## Ti6C3N (C2), on the lattice of Zr6C3N
PBEsol results
density of states within about 0.2 eV of the Fermi level: 0.663 states/eV per atom

## LuNb2Al4 (I4/mmm)
PBEsol+U results
density of states within about 0.2 eV of the Fermi level: 0.490 states/eV per atom

## ordered AlP0.2As0.6Sb0.2 (Imm2, no. 44)
r2SCAN results
bulk modulus: 74 GPa

## AlCuPtTi (F-43m, no. 216)
SOGGA11 results
volume: 14.8 Å³/atom

## AsBiPbSe5 (P-1, no. 2)
r2SCAN results
bulk modulus: 15 GPa

## Pt2S8SnV (P3m1, no. 156)
PBEsol+DMFT results
largest lasting moment of a d shell in the paramagnet: 1.087 μB
largest instantaneous moment of a d shell: 1.979 μB
mass enhancement of the quasiparticles: 1.877

## Nb5W4 (I4/mmm, no. 139)
PBEsol results
volume: 16.6 Å³/atom

## ordered Cd2Sn0.5Si0.5O4 (P2/m, no. 10), at 1.5 GPa
optB88-vdW results
volume: 12.2 Å³/atom

## MgCdZn4Se6 (P3m1)
PET-OMAD-S (machine-learned potential) results
elastic constant C44: 17.18 GPa
Poisson's ratio (Hill average): 0.333
longitudinal speed of sound in a polycrystal: 4.082 km/s
transverse speed of sound in a polycrystal: 2.043 km/s
elastic Debye temperature: 236.8 K

## AsIn6P4Sb (C222, no. 21)
PBEsol results
remark: doubtful: the gap is so narrow that the bands may be crossed or inverted
calculated smallest direct gap: 0.039 eV

## ordered Sn0.5Ge0.5Bi2Se4, nanosheet, +4% biaxial strain in its plane
LDA results
remark: doubtful
work function: 5.97 eV

## Mn2Ni5Sb (I4/mmm, no. 139)
LAK results
density of states within about 0.2 eV of the Fermi level: 0.535 states/eV per atom
largest spin moment on one atom: 3.755 μB

## ordered PbZr0.5Ti0.5N2 (P4mm, no. 99)
PBEsol results
calculated band gap: 0.29 eV

## C2H8MgN2O4S2 (P2_1/c, no. 14), at 4 GPa
LDA results
calculated smallest direct gap: 4.144 eV

## AuCl3 (P21/c), +2% biaxial strain in the (001) plane
r2SCAN+D3(BJ) results
volume: 26.4 Å³/atom
expt.: unstrained AuCl3 (P21/c): volume = 26.81 Å³/atom (diffraction)

## MgN5Zr4 (I4/m, no. 87)
LDA results
calculated band gap: 0.00 eV

## GaPtV6 (Pm-3, no. 200)
MVS results
density of states within about 0.2 eV of the Fermi level: 1.191 states/eV per atom

## O3SnSr (Imma, no. 74), +1% biaxial strain in the (100) plane
PBEsol results
onset of strong absorption (10 per μm): 3.034 eV
reflectance at 589 nm: 16.31 %
refractive index at 589 nm: 2.355
extinction coefficient at 589 nm: 0.027
refractive index at 193 nm: 2.389
extinction coefficient at 193 nm: 0.751

## 87R-CSi, -0.75% uniaxial strain along [1-100]
HSE06 results
mean transverse strain: 0.112 %

## As3Be4Cs (P4/mmm, no. 123)
mBEEF results
mean electron effective mass: 0.25 m_e

## Fe3MnPdPt5 (Pmm2, no. 25)
r2SCAN results
remark: not the ground state
density of states within about 0.2 eV of the Fermi level: 0.575 states/eV per atom
spin polarisation near the Fermi level: -47.52 %
shear modulus (Hill average): 75.20 GPa
Young's modulus (Hill average): 201.1 GPa
largest spin moment on one atom: 4.103 μB
Poisson's ratio (Hill average): 0.337

## Fe2Ni3Pt3 (Cm, no. 8)
PET-OMat-S (machine-learned potential) results
lowest optical phonon at the zone centre (negative if imaginary): 56.62 cm⁻¹

## NaHf2N3 (P-3m1)
LDA results
calculated smallest direct gap: 2.521 eV

## AlCo3W2 (P4/mmm, no. 123)
PET-OMat-S (machine-learned potential) results
lowest optical phonon at the zone centre (negative if imaginary): 91.50 cm⁻¹